LaPdGaSi (space group Cmcm, orthorhombic) | HSE06 (remark: without LO-TO splitting) | ω$_{max}$(Γ): 311 cm-1
La4AgAuSn4 (space group Cm) | PET-OMAD-S (machine-learned potential) (remark: without LO-TO splitting) | ω$_{max}$(Γ): 159 cm-1
PbSi$_{5}$ (space group Fmm2, orthorhombic) | MACE-MPA-0 (machine-learned potential) (remark: without LO-TO splitting) | ω$_{max}$(Γ): 384 cm-1
LaZnSbS (space group R$\bar{3}$m, rhombohedral) | MACE-MPA-0 (machine-learned potential) (remark: without LO-TO splitting) | ω$_{max}$(Γ): 231 cm-1
Fe2CoB2 (space group P4/mbm) | r²SCAN (remark: doubtful; without LO-TO splitting) | ω$_{max}$(Γ): 744 cm-1
IrCuS$_{4}$ (space group P2/m, monoclinic) | PBEsol (remark: without LO-TO splitting) | ω$_{max}$(Γ): 416 cm-1
Ga$_{8}$Te$_{3}$Se (space group Amm2, orthorhombic) | MACE-MPA-0 (machine-learned potential) (remark: without LO-TO splitting) | ω$_{max}$(Γ): 128 cm-1
LuOs$_{2}$Ge$_{2}$ (space group I4/mmm, tetragonal) | LDA (remark: without LO-TO splitting) | ω$_{max}$(Γ): 302 cm-1
C$_{4}$H$_{7}$BrINS$_{2}$ (space group Cc, monoclinic) | PET-OMAD-S+D3(BJ) (machine-learned potential) (remark: without LO-TO splitting) | ω$_{max}$(Γ): 3058 cm-1
AuPAs (space group P2$_{1}$3, cubic) | PET-OMAD-S (machine-learned potential) (remark: without LO-TO splitting) | ω$_{max}$(Γ): 331 cm-1
FeCoAl$_{2}$ (space group P4/mmm, tetragonal) | SevenNet-0 (machine-learned potential) (remark: without LO-TO splitting) | ω$_{max}$(Γ): 329 cm-1
Mg$_{6}$SSe$_{2}$Te$_{3}$ (space group Pm, monoclinic) | PET-OMAD-S (machine-learned potential) (remark: without LO-TO splitting) | ω$_{max}$(Γ): 322 cm-1
AuIn$_{3}$As$_{2}$Se$_{2}$ (space group P$\bar{4}$m2, tetragonal) | r²SCAN (remark: without LO-TO splitting) | ω$_{max}$(Γ): 221 cm-1
NbAg$_{5}$Zn$_{4}$ (space group P4/mmm, tetragonal) | PBEsol (remark: without LO-TO splitting) | ω$_{max}$(Γ): 194 cm-1
Ti$_{8}$PdAuZn$_{2}$ (space group I4/mmm, tetragonal) | PET-OMAD-S (machine-learned potential) (remark: without LO-TO splitting) | ω$_{max}$(Γ): 290 cm-1
Fe$_{3}$Cu$_{4}$ (space group R3, rhombohedral) | EAM (force field) (remark: without LO-TO splitting) | ω$_{max}$(Γ): 253 cm-1
Sr$_{3}$Bi$_{2}$O$_{4}$Te$_{2}$ (space group R$\bar{3}$m, rhombohedral) | SevenNet-l3i5+D3(BJ) (machine-learned potential) (remark: without LO-TO splitting) | ω$_{max}$(Γ): 389 cm-1
C$_{8}$H$_{5}$NiS$_{5}$ (space group P2$_{1}$, monoclinic), at 6 GPa | r²SCAN+D3(BJ) (remark: without LO-TO splitting) | ω$_{max}$(Γ): 3306 cm-1
tetragonal CsO2 (space group I4/mmm), -1.2% biaxial strain in the (001) plane | PBEsol (remark: without LO-TO splitting) | ω$_{max}$(Γ): 1189 cm-1 [experimental value: unstrained CsO2 (I4/mmm): highest zone-centre phonon 1137 cm⁻¹ (300 K, Raman)]
TaTi$_{7}$N$_{4}$ (space group P3m1, trigonal) | MACE-MPA-0 (machine-learned potential) (remark: without LO-TO splitting) | ω$_{max}$(Γ): 496 cm-1
Zr3Sc3Rh4In6 (space group Amm2) | MACE-MPA-0 (machine-learned potential) (remark: without LO-TO splitting) | ω$_{max}$(Γ): 195 cm-1
Mg2PdAl (space group P63/mmc) | PET-OMat-S (machine-learned potential) (remark: without LO-TO splitting) | ω$_{max}$(Γ): 309 cm-1
carbon dioxide (space group P4$_{2}$/mnm, tetragonal), at 2 GPa | r²SCAN+rVV10 (remark: without LO-TO splitting) | ω$_{max}$(Γ): 2369 cm-1 [experimental value: CO2 (alpha-CO2 (cubic), Pa-3): highest zone-centre phonon 2344 cm⁻¹ (film, 65 K, infrared transmission spectroscopy)]
dimolybdenum phosphide (space group I4/mcm, tetragonal) | HSE06 (remark: without LO-TO splitting) | ω$_{max}$(Γ): 417 cm-1
NiIr$_{2}$Cu$_{21}$ (space group P2/m, monoclinic) | PET-OMat-S (machine-learned potential) (remark: without LO-TO splitting) | ω$_{max}$(Γ): 245 cm-1
VFeGa (space group I4mm) | PET-OMat-S (machine-learned potential) (remark: without LO-TO splitting) | ω$_{max}$(Γ): 314 cm-1
HfZnPd$_{6}$ (space group P4/mmm, tetragonal) | PET-OMat-S (machine-learned potential) (remark: without LO-TO splitting) | ω$_{max}$(Γ): 198 cm-1
RbNa$_{2}$TcO$_{4}$ (space group I$\bar{4}$, tetragonal) | PET-OMat-S (machine-learned potential) (remark: without LO-TO splitting) | ω$_{max}$(Γ): 790 cm-1
C$_{5}$H$_{3}$ClN$_{2}$O$_{2}$ (space group P1, triclinic), at 4 GPa | rVV10 (remark: without LO-TO splitting) | ω$_{max}$(Γ): 3174 cm-1
TaPt$_{7}$ (space group C2/m, monoclinic) | SevenNet-l3i5 (machine-learned potential) (remark: without LO-TO splitting) | ω$_{max}$(Γ): 160 cm-1
Sc$_{4}$Ag$_{2}$CuAl (space group R$\bar{3}$m, rhombohedral) | PBEsol (remark: without LO-TO splitting) | ω$_{max}$(Γ): 283 cm-1
Al$_{5}$Sc$_{3}$ (space group Cmmm, orthorhombic) | PET-OMAD-S (machine-learned potential) (remark: without LO-TO splitting) | ω$_{max}$(Γ): 303 cm-1